DFT results

DFT (r2SCAN) predicts that C15 CaPd2 (Fd-3m) (at 3 GPa) has a lowest optical phonon at the zone centre (negative if imaginary) of 66.10 cm⁻¹.

DFT-PBE gives Sn (Immm) (at 1 GPa) a volume of 27.4 Å³/atom. In experiments on Sn (I41/amd) at ambient pressure, the volume is 27.05 Å³/atom (diffraction).

PBE+D3 gives Cd2SSe (R3m) a hole mass (harmonic mean over directions) of 0.205 m_e.

DFT-PBE gives BaAl2ZrO6 (P4/mmm) a theoretical smallest direct gap of 2.106 eV.

MACE-MPA-0 (machine-learned potential) predicts that AuCuO (Cmme) (remark: doubtful: it relaxed to a cell whose proportions differ from the given one's by over 8%) has a volume of 15.4 Å³/atom.

revPBE gives RuCoNi2Al4 (R-3m) (-0.8% biaxial strain parallel to (0001)) a net moment of 0.15 μB/atom.

DFT-PBE gives Ti4Al2CN (P-3m1) (+2.25% biaxial strain parallel to (0001)) a lattice constant a of 3.104 Å, a lattice constant c of 13.49 Å, a density of 4.004 g/cm³, a mean distance to the nearest neighbour of 2.303 Å, a shortest distance from C to its first shell of neighbours of 2.124 Å and a longest distance from C to its first shell of neighbours of 2.124 Å. When unstrained Ti2AlC0.5N0.5 (alloy, 211 MAX phase, P63/mmc) is measured, the density is 4.2 g/cm³.

PET-OMat-S (machine-learned potential) gives thiospinel tricobalt tetrasulfide a volume of 14.3 Å³/atom. Experimentally, Co3S4 (Fd-3m) has a volume of 14.91 Å³/atom (diffraction).

CHGNet 0.3.0 (machine-learned potential) gives beta-silicon nitride (P63/m) (ε_[1-100] = -2%, uniaxial) a volume of 10.6 Å³/atom. Measurements on unstrained Si3N4 (P63/m) find a volume of 10.39 Å³/atom (200 K, diffraction).

DFT-PBEsol gives C54 TiSi2 (Fddd) (+2% uniaxial strain along [010], other dimensions held) a density of states within about 0.2 eV of the Fermi level of 0.370 states/eV per atom, an energy relative to the unstrained cell of 4.971 meV/atom and a uniaxial stress, positive in tension of 6.227 GPa.

DFT (LDA) predicts that Hf2TiNb3N6 (P3m1) (-1.5% uniaxial strain along [11-20]) has a lattice constant a of 3.087 Å, a lattice constant c of 15.21 Å, a density of 10.25 g/cm³, a mean distance to the nearest neighbour of 2.165 Å, a shortest distance from Nb to its first shell of neighbours of 2.181 Å and a longest distance from Nb to its first shell of neighbours of 2.215 Å.

PET-OMAD-S (machine-learned potential) predicts that HgZn3S2Te2 (P3m1) has an energy of formation of -0.40 eV/atom.

DFT-PBE gives CrFeNi2 (P4mm) an energy of formation of 0.03 eV/atom.

MACE-MPA-0 (machine-learned potential) predicts that InAgO (Cmme) (remark: without LO-TO splitting) has a top optical phonon of 447 cm-1.

DFT (r2SCAN) gives WMo3N4 (P-1) a theoretical band gap of 0.00 eV.

DFT-PBE gives ScAl3O6 (P-3m1) (pressure: 4 GPa) a lowest optical phonon at the zone centre (negative if imaginary) of 139.8 cm⁻¹ and a mean electronic relative permittivity of 3.665.